First-principles data

| Crystal | Space group | Case | Method | Remark | Result | experimental value |
|---|---|---|---|---|---|---|
| Zr3TaAl2C2 | P-3m1 | - | SevenNet-l3i5 (machine-learned potential) | - | compression modulus 133 GPa | - |
| In2ZnTe2 | P21/m | - | DFT-r2SCAN | - | electronic density of states near the Fermi level (within about 0.2 eV) 0.326 states/eV per atom | - |
| Au3Pt4Sn | I4/mmm | on the lattice of Pt4Cu3Sn | DFT-r2SCAN | - | electronic density of states near the Fermi level (within about 0.2 eV) 0.297 states/eV per atom | - |
| C10H10Cl2HgN6O2 | P-1 | at 1 GPa | HSE06+D3 | - | unit-cell parameter a 3.764 angstrom; unit-cell parameter b 6.180 angstrom; lattice constant c 14.49 angstrom; ρ_calc 2.630 g/cm³; average nearest-neighbor distance ⟨d_NN⟩ 1.271 angstrom; d_min(N–first shell) 1.008 angstrom | C10H10Cl2HgN6O2 (P-1): a = 3.845, b = 6.417, c = 14.854 Å (single crystal, 298 K, single-crystal X-ray diffraction, on the paper's own axes) |
| Ca4NiPd3Zn2 | C2 | - | DFT-r2SCAN | - | ρ_calc 5.379 g/cm³; average nearest-neighbor distance ⟨d_NN⟩ 2.700 angstrom; unit-cell parameter a 9.669 angstrom; unit-cell parameter b 5.638 angstrom; lattice constant c 8.411 angstrom; interaxial angle β in the conventional cell 115.7 ° | - |
| ScPt5Sb | P4/mmm | +3.6% uniaxial strain along [100], other dimensions held | DFT-PBEsol | - | electronic density of states near the Fermi level (within about 0.2 eV) 0.175 states/eV per atom; energy relative to the unstrained structure 17.92 meV per atom; uniaxial stress σ (positive in tension) 9.045 GPa | - |
| Ti7W5 | Cmmm | - | EAM (force field) | without LO-TO splitting | ω_max(Γ) 310 cm-1 | - |
| Ta3W4 | I4/mmm | - | DFT-PBEsol | - | heat of formation -0.11 eV per atom | - |
| Cu2Fe3 | R-3m | - | EAM (force field) | not the ground state | lowest zone-center optical phonon frequency (negative if imaginary) 56.57 cm-1 | - |
| Ag4Fe11MnNi2Pd2 | I4mm | - | DFT-PBEsol | - | ρ_calc 9.293 g/cm³; average nearest-neighbor distance ⟨d_NN⟩ 2.520 angstrom; unit-cell parameter a 3.759 angstrom; lattice constant c 36.19 angstrom; average nearest-neighbor distance at the 12-coordinate Ag site 2.730 angstrom | - |
| C12H6Se6 | C2/c | at 2 GPa | rVV10 | - | average volume per atom 13.5 A^3/atom | C12H6Se6 (C2/c) at ambient pressure: volume = 16.01 Å³/atom (295 K, diffraction) |
| Ga6P2BiSb3 | P3m1 | - | r2SCAN+D3(BJ) | - | average volume per atom 26.0 A^3/atom | - |
| lithium bismuthate (LiBiO3) | R3c | - | MACE-MPA-0 (machine-learned potential) | without LO-TO splitting | ω_max(Γ) 617 cm-1 | - |
| MgOPPr | R-3m | - | DFT-PBEsol | - | average volume per atom 18.3 A^3/atom | - |
| Co2NiIr2Al5 | P-1 | P-1 order | MACE-MPA-0 (machine-learned potential) | - | heat of formation -0.74 eV per atom | - |
| zinc selenide (ZnSe) | P63mc | -1.6% uniaxial strain along [11-20] | GW (G0W0@PBE) | - | computed bandgap energy 2.43 eV | unstrained ZnSe (cubic, F-43m): band gap = 2.67 eV (300 K) |
| Sr4CaZn | P4/mmm | - | HSEsol | - | electronic density of states near the Fermi level (within about 0.2 eV) 0.982 states/eV per atom; G_Hill 7.55 GPa; polycrystalline Young's modulus (Hill) 19.48 GPa; elastic constant C11 26.95 GPa; elastic constant C12 7.42 GPa; elastic constant C13 12.30 GPa | - |
| Al3As6Bi2Ga4In | Cm | - | PET-OMAD-S (machine-learned potential) | - | lowest zone-center optical phonon frequency (negative if imaginary) 32.81 cm-1 | - |
| InScTe3 | Cmc21 | - | r2SCAN+D3(BJ) | - | heat of formation -0.92 eV per atom | - |
| Cr2Rh5Ru5 | Pmmm | - | MS2 | doubtful: it includes the strain energy of another functional's geometry | heat of formation 0.09 eV per atom | - |
| BiCsSSe | R3m | +0.8% biaxial strain in the (0001) plane | DFT-r2SCAN | - | average volume per atom 32.8 A^3/atom | - |
| Ca3SeTe2 | P-3m1 | - | M06-SX | - | computed direct band gap 3.512 eV; m_h* (harmonic average over directions) 0.367 m0 | - |
| C4H6N4O3S2 | P-1 | at 3 GPa | MACE-MPA-0+D3(BJ) (machine-learned potential) | - | average volume per atom 9.8 A^3/atom | C4H6N4O3S2 (P-1) at ambient pressure: volume = 10.81 Å³/atom (100 K, diffraction) |
| Al4Co2NbTa | P-4m2 | - | DFT-PBEsol | - | lowest zone-center optical phonon frequency (negative if imaginary) 105.3 cm-1 | - |